Crystal & Symmetry & Case & Theory & Remark & Result & experiment \\
\hline
15R-zinc monosulfide & R3m, #160 & (11-20) surface, 5.8-Å-thick slab & DFT (PBE) & - & conduction band minimum below the vacuum level 3.56 eV & ZnS (cubic, F-43m): electron affinity 3.9 eV (298 K) \\
hexagonal lanthanum trichloride & P6$_{3}$/m, #176 & - & PET-OMat-S (machine-learned potential) & - & ΔE$_{f}$ -2.63 eV per atom & formation enthalpy -263.6 kcal/mol (298 K) \\
ScAlN2 & P4/mmm & neutral Sc vacancy, 32-atom cell, from the pure elements & MACE-MPA-0+D3(BJ) (machine-learned potential) & - & E$_{form}$ 8.61 eV & - \\
tripotassium antimonide & P6$_{3}$/mmc, #194 & - & DFT (PBEsol) & - & mean atomic volume 41.9 Å³ per atom & volume 42.02 Å³/atom (diffraction) \\
AlCu & C2/m & - & DFT (r2SCAN) & - & ΔE$_{f}$ -0.13 eV per atom & AlCu (η2, C2/m): formation enthalpy -39.9 kJ/mol, or -0.207 eV/atom \\
PbTi$_{3}$ & P6$_{3}$/mmc, #194 & (0001) surface, 9.5-Å-thick slab & DFT (PBEsol) & - & N(E) within ~0.2 eV of E$_{F}$ 1.539 states/eV per atom & - \\
ordered NbAs$_{0.5}$P$_{0.5}$ & Imm2, #44 & (010) surface, 15.3-Å-thick slab & DFT (r2SCAN) & - & electron work function 4.61 eV & - \\
ordered In$_{0.8}$Al$_{0.2}$N & C2/m, #12 & (110) surface, 6.1-Å-thick slab & DFT (PBEsol) & - & electron work function 4.77 eV & - \\
digallium trisulfide & R-3c, #167 & (11-20) surface, 12.4-Å-thick slab & HSE06@PBE & - & calculated VBM–CBM gap 2.11 eV & bulk Ga2S3 (α): band gap 3.42 eV (77 K, transmission and reflectivity) \\
GaInPAs & P3m1, #156 & (11-20) surface, 4.1-Å-thick slab & DFT (PBEsol) & - & surface energy γ 0.45 J m-2 & - \\
ordered Ge$_{0.5}$Si$_{0.5}$O$_{2}$ & Pmn2$_{1}$, #31 & (100) surface, 4.2-Å-thick slab & DFT-LDA & - & conduction band minimum below the vacuum level 7.24 eV & - \\
Cd$_{2}$Li$_{4}$SiGeO$_{8}$ & C2, #5 & - & MACE-MPA-0+D3(BJ) (machine-learned potential) & - & mean atomic volume 12.2 Å³ per atom & - \\
In$_{5}$GaAlN$_{7}$ & #8 & Si on the N site (Si$_{\mathrm{N}}$) (site 2 of 7), 1 out of 21 & r2SCAN+D3(BJ)-ATM & doubtful: it includes the strain energy of another functional's geometry & substitution energy 3.78 eV & - \\
ferrite (elemental iron) & - & (001) surface, 9.9-Å-thick slab & DFT (PBE) & - & N(E) within ~0.2 eV of E$_{F}$ 1.164 states/eV per atom; spin polarisation near the Fermi level -13.08 %; maximum site-projected spin moment 2.941 μB & - \\
TiIr2Al & P4/mmm & neutral Ir vacancy, 32-atom cell, from the pure elements & MACE-MPA-0 (machine-learned potential) & - & E$_{form}$ 2.15 eV & - \\
Ni$_{7}$CoNb$_{3}$ & Cm, #8 & - & DFT (PBE) & - & mass density 8.979 g/cm3; average nearest-neighbor distance 2.554 angstrom; unit cell dimension a 8.299 angstrom; unit-cell edge length b 3.641 angstrom; c lattice constant 9.463 angstrom; cell angle beta (conventional cell) 104.5 degrees & - \\